DFT (r2SCAN) gives InN [R3m] a volume of 15.6 Å³/atom. Experimentally, InN (P63mc) has a volume of 15.39 Å³/atom (diffraction).